Formula	Symmetry	Case	experiment	Theory	Remark	Result
rhombohedral Ca₂LaNbO₆	R3	ε_biax = +2% in the (0001) plane, all other strains zero	-	DFT (PBEsol)	-	calculated smallest direct gap 3.799 eV
cubic Hf₃NbC₄	Pm3̄m	cell parameters taken from Hf₃ZrC₄	-	DFT (r2SCAN)	-	electronic density of states near the Fermi level (within about 0.2 eV) 0.186 states/eV per atom
tetragonal Nb₄Rh₄Ga₂BiSb	I4̄	cell parameters taken from Nb₄Co₄Ga₂BiSb	-	HSEsol	without LO-TO splitting	highest Γ-point phonon frequency 334 cm⁻¹
AlB2-type VB₂	-	-1.5% [0001] uniaxial strain	-	DFT (PBEsol)	-	lowest optical-branch frequency at the BZ center (negative for an imaginary mode) 497.4 cm⁻¹
CaCdYZn	P4mm	on the lattice of CaMgYZn	-	DFT (PBEsol)	-	electronic density of states near the Fermi level (within about 0.2 eV) 0.784 states/eV per atom; average Fermi velocity 3.528 10⁵ m/s; unscreened plasma energy averaged over polarisation directions 3.861 eV; Drude plasma frequency for light polarized in the basal plane 3.913 eV; c-axis Drude plasma frequency 3.756 eV; product of resistivity and electron mean free path, averaged over directions 16.23 10⁻¹⁶ Ω m²
α-Si₃N₄	-	+3% biaxial strain parallel to (112̄0)	unstrained Si3N4 (P31c): volume = 10.49 Å³/atom (diffraction)	DFT (r2SCAN)	-	V/N 10.9 Å³ per atom
orthorhombic Cu₃Ag	Cmmm	-	-	hybrid DFT (HSE06)	-	electronic density of states near the Fermi level (within about 0.2 eV) 0.233 states/eV per atom; average Fermi velocity 12.10 10⁵ m/s
tetragonal Pt₂AgCu₅	P4/mmm	-	-	DFT (PBEsol)	-	lowest optical-branch frequency at the BZ center (negative for an imaginary mode) 87.22 cm⁻¹
monoclinic TiS₂Br₂	C2/m	-	-	HSE12s+SOC	-	calculated bandgap 2.05 eV
TiB3N4	Pm	-	-	DFT (LDA)	-	V/N 7.5 Å³ per atom
Ti4Mo3Ir	Pmmm	-	-	r2SCAN+rVV10	-	calculated bandgap 0.00 eV
orthorhombic RbTe	Pbam	-	-	DFT (PBEsol)	-	V/N 37.9 Å³ per atom
rhombohedral CoPdO₂	R3̄m	cell parameters taken from RhPdO₂	CoPdO2 (delafossite 3R, R-3m): resistivity = 3.1 μΩ cm (in the basal plane, 295 K, four-wire transport on focused-ion-beam-patterned crystal)	DFT (PBEsol)	-	bulk resistivity at room temperature 16.7 μΩ cm
rhombohedral KYS₂	R3̄m	-1% biaxial strain parallel to (112̄0)	KYS2 (R-3m): band gap = 4.01 eV (doped, band edge in photoluminescence excitation)	GAM	-	calculated bandgap 2.53 eV
rhombohedral InGa₅AlAs₇	R3m	-	-	DFT (PBEsol)	-	polycrystalline shear modulus in the Voigt-Reuss-Hill approximation 38.95 GPa; VRH-averaged elastic modulus E 97.83 GPa; elastic constant C11 125.2 GPa; elastic constant C12 40.40 GPa; elastic constant C13 33.55 GPa; elastic constant C33 136.2 GPa
CuPN2	I-42d	-	-	DFT (r2SCAN)	without LO-TO splitting	highest Γ-point phonon frequency 1016 cm⁻¹
tetragonal Hf₃AuCu₂	P4/mmm	-	-	SevenNet-l3i5 (machine-learned potential)	-	lowest optical-branch frequency at the BZ center (negative for an imaginary mode) 51.30 cm⁻¹
Ga4AlN5	Imm2	-	Al0.2Ga0.8N (alloy, P63mc): band gap = 3.81 eV (film, photoluminescence peak)	rVV10	-	calculated smallest direct gap 2.068 eV
Pb2Sb2O7	C2/m	-	-	hybrid DFT (HSE06)	doubtful	electron effective mass m* 0.53 mₑ
monoclinic BaSr₂Tl₃S₃Cl₃	Cm	-	-	DFT (r2SCAN)	-	static relative permittivity 10.2
tetragonal ordered Ge₀.₇₅Si₀.₂₅	P4̄m2	4 GPa	-	TASK	-	calculated smallest direct gap 1.201 eV
orthorhombic Al₃As₂Sb	Pmn2₁	-	-	HSEsol	-	calculated bandgap 1.26 eV
tetragonal TiGeO₄	I4̄m2	-	-	hybrid DFT (HSE06)	-	calculated bandgap 4.11 eV
InAlSb2	P-4m2	+2% biaxial strain in the (001) plane	-	PBEsol+SOC	-	E(ε) − E(0) 5.175 meV atom⁻¹; mean biaxial stress (tension positive) 1.275 GPa
tetragonal BaAg₂Si₂	I4/mmm	-	-	DFT (r2SCAN)	-	lowest optical-branch frequency at the BZ center (negative for an imaginary mode) 66.54 cm⁻¹
monoclinic Sr₂K₃TlO₄	Cm	-	-	rVV10	-	formation energy per atom -1.86 eV per atom
tetragonal BaCdBiF	P4/nmm	-	-	PET-MAD-S 1.6 (machine-learned potential)	without LO-TO splitting	highest Γ-point phonon frequency 213 cm⁻¹
rhombohedral BaPbO₃	R3̄	-	BaPbO3 (perovskite, Pm-3m): density = 8.3 g/cm³	DFT (r2SCAN)	-	volumetric mass density 7.455 g/cm³; avg. NN distance rNN 2.262 Å; a 5.929 Å; lattice constant c 17.23 Å; mean nearest-neighbour (NN) distance of lead for a coordination number of 6 2.208 Å
FeCo2NiN	P4/mmm	on the lattice of FeCo2PdN	-	hybrid DFT (HSE06)	-	electronic density of states near the Fermi level (within about 0.2 eV) 0.148 states/eV per atom; spin polarization ratio near the Fermi energy -47.02 %; largest local magnetic moment (spin contribution) 3.281 Bohr magnetons
orthorhombic NiPt₃	Pmmm	-	-	DFT (PBEsol)	-	electronic density of states near the Fermi level (within about 0.2 eV) 1.783 states/eV per atom; average Fermi velocity 2.747 10⁵ m/s; spin polarization ratio near the Fermi energy -23.44 %; largest local magnetic moment (spin contribution) 0.601 Bohr magnetons
monoclinic PbMg₂ZnSe₄	Pm	cell parameters taken from PbCd₂ZnSe₄	-	PET-MAD-S 1.6 (machine-learned potential)	without LO-TO splitting	highest Γ-point phonon frequency 272 cm⁻¹
AgAlSe2	P3m1	-	AgAlSe2 (I-42d): band gap = 2.7 eV (powder, diffuse reflectance)	DFT (r2SCAN)	-	calculated bandgap 1.46 eV